First-principles data

crystal, symmetry, case, functional, calculated electronic band gap [eV], lab value
monoclinic ordered MoSe0.5S1.5, Cm, -, DFT-PBE, 0.7, "MoSe0.5S1.5 (alloy, P63/mmc): optical gap = 1.79 eV (1 layer, photoluminescence)"
orthorhombic Li2AgSb, Cmcm, "(100) surface plane, slab thickness = 8.1 Å", SCAN, 0.6, -
trigonal In2AlAs3, P3m1, "(11-20) surface plane, slab thickness = 4.3 Å", hybrid DFT (HSE06), 2.3, -
orthorhombic SnSi5, Imm2, "(010) surface plane, 5.9 Å layer with hydrogen surface passivation", hybrid DFT (HSE06), 1.8, -
Si, Ia-3, "(001) surface, 10.0 Å film, hydrogen-capped", rev-vdW-DF2, 0.5, "bulk Si (BC8, Ia-3): band gap = 0.03 eV (direct)"
triclinic Ge2TiSiN4O2, P1, -, HSEsol, 4.2, -
hexagonal Ba2H3NO6, P-62m, -, PBE+D3(BJ), 2.8, -
monoclinic AsP, C2, "isolated sheet, 2L", HSEsol, 0.8, "bulk P0.5As0.5 (alloy, Cmce): band gap = 0.26 eV (absorption edge from polarised infrared reflection)"
monoclinic ordered Hf0.5Ti0.5O2, P21/m, "(010) surface plane, slab thickness = 7.3 Å", HSEsol, 5.0, "Hf0.5Ti0.5O2 (orthorhombic, Pbcn): optical gap = 3.42 eV (nanostructure, nanocrystalline sputtered film, allowed indirect transition, optical transmission)"
tetragonal NbP, I41md, "(110) surface plane, slab thickness = 3.5 Å", RPBE, 0.0, "bulk NbP (non-centrosymmetric tetragonal, I41md): band gap = 0 eV (metallic, no gap)"
trigonal ordered Mg0.5Zn0.5O, P3m1, "(11-20) surface plane, slab thickness = 4.9 Å", revPBE, 2.3, "Mg0.5Zn0.5O (alloy): band gap = 4.5 eV (film, metastable solid solution)"
Ga4As3N, P-43m, -, PBE+D3, 0.0, -
GeSiN2O, P21, -, PBE0@PBE, 5.9, -
In5GaSe6, -, isolated sheet, PBE+rVV10L, 1.7, -
orthorhombic Pb2ZrTiO6, Amm2, "(010) surface plane, slab thickness = 4.0 Å", DFT (LDA), 1.4, -
trigonal In3PSb2, P3m1, "(11-20) surface plane, slab thickness = 4.5 Å", PBE+D3, 1.3, -
orthorhombic Sb2Se3, Pnma, -, PBE+D3(BJ), 0.8, band gap = 1.2 eV (300 K)
monoclinic WMoS3Se, Cm, "isolated sheet, 3L", PBE0@PBE, 1.9, -
SrSi, -, "(100) surface slab, around 9 angstroms thick, outermost strontium swapped out for zirconium", DFT (LDA), 0.0, -
InAlP2, P-4m2, "(100) surface, 10.0 Å film", DFT-PBEsol, 0.8, "In0.5Al0.5P (zincblende random alloy, F-43m): smallest direct gap = 2.6 eV (film, low-temperature optical absorption)"
orthorhombic Ga3AlP3Sb, Pmm2, -, DFT-PBEsol, 0.5, -
AgInSn, P3m1, -, DFT-PBE, 0.0, -
trigonal Cd2PCl, P3m1, -, DFT-PBE, 0.0, -
SnGeSeTe, Pm, "sheet, 3 layers", HSE06@PBE, 0.7, -